First-principles data

Calculations on WSeS (space group P-3m1) (2 + 2 superlattice) with HSE06@PBE yield a calculated band-gap energy of 1.2 eV. Experimentally, WSeS (P3m1) has an optical gap of 1.9 eV (film, 1 layer, 0 K, photoluminescence). Calculations on C1b MnCoSb with PET-OMat-S (machine-learned potential) yield a heat of formation of -0.1 eV atom⁻¹. With PBE+D3(BJ), we obtain for smithsonite (ZnCO3) (space group R-3c) (remark: doubtful: it includes the strain energy of another functional's geometry) a heat of formation of -1.4 eV atom⁻¹. Experiment gives it a formation enthalpy of -194.2 kcal/mol (precipitated). Calculations on CoRuO3 (space group R3c) with WC (remark: not the ground state; doubtful) yield a heat of formation of -1.0 eV atom⁻¹.